DFT results

crystal & space group & case & method & mean atomic volume [Å³ per atom] & experimental value \\
\hline
LiAl2IO6 & R3 & - & r²SCAN & 10.0 & - \\
open-framework Si (Si24) & - & - & r²SCAN & 21.7 & Si (Fd-3m): volume = 20.02 Å³/atom (diffraction) \\
O$_6$PPdSr & #149 & - & PBEsol & 12.3 & - \\
Au$_4$CaIn$_2$Sn & #166 & - & PET-OMat-S (machine-learned potential) & 22.2 & - \\
CuHfTi & #129 & +0.75% equibiaxial strain in (110) & r²SCAN & 16.9 & - \\
Ca$_6$La & #148 & - & HSE06 & 43.3 & - \\
PbS$_5$SeZn$_5$ & #156 & - & WC & 21.6 & - \\
Mo$_{13}$Nb$_3$ & #38 & -2.4% equibiaxial strain in (001) & HSE06 & 15.4 & - \\
ScAl2Ga2N5 & C2 & - & HSE06 & 11.5 & - \\
NiRu$_4$Si$_5$ & #12 & - & PBEsol & 12.1 & - \\
Ca$_2$O$_6$SbTa & #148 & pressure: 6 GPa & PBEsol & 12.9 & - \\
La$_4$RhZn$_3$ & #25 & - & HSEsol & 25.9 & - \\
Ru$_2$Si & #194 & - & PET-OMat-S (machine-learned potential) & 13.4 & - \\
ordered La$_2$S$_{0.5}$Se$_{2.5}$ & #71 & - & PBEsol & 30.3 & - \\
C$_7$H$_5$NO$_5$ & #2 & +1.6% equibiaxial strain in (100) & HSE06+D3 & 10.0 & unstrained C7H5NO5 (P-1): volume = 9.91 Å³/atom (120 K, diffraction) \\
ordered SrSi$_{0.5}$Ge$_{0.5}$H$_6$ & #166 & -1.2% equibiaxial strain in (0001) & r²SCAN & 9.8 & - \\
ordered Hg$_{0.6}$Zn$_{0.4}$S & #119 & +0.5% strain applied along the [001] axis & r²SCAN & 23.3 & - \\
Pt$_5$Si$_2$Y$_2$ & #123 & - & PET-OMat-S (machine-learned potential) & 17.4 & - \\
Ta8Si & I4/mmm & - & MACE-MPA-0 (machine-learned potential) & 17.6 & - \\
SrPdBr6 & R-3 & - & MS0 & 31.3 & - \\
Ag$_7$Co$_3$ & #12 & - & MACE-MPA-0 (machine-learned potential) & 16.2 & - \\
AlCuTi$_2$ & #11 & +2.4% strain applied along the [100] axis & r²SCAN & 15.3 & - \\
C6H4N2Se & P21/c & at 6 GPa & PET-OMAD-S+D3(BJ) (machine-learned potential) & 9.0 & C6H4N2Se (P21/c) at ambient pressure: volume = 12.63 Å³/atom (291 K, diffraction) \\
FeO$_6$RuSb$_2$ & #8 & - & PBEsol & 12.9 & - \\